Computed values

Within PET-OMat-S (machine-learned potential), β-Co2As2O7 is found to have a mean atomic volume of 12 A^3/atom. As measured, Co2As2O7 (P-1) has a volume of 11.81 Å³/atom (295 K, diffraction). Within DFT-r2SCAN, YNbAsO (space group P4/nmm) is found to have a heat of formation of -2.1 eV atom⁻¹.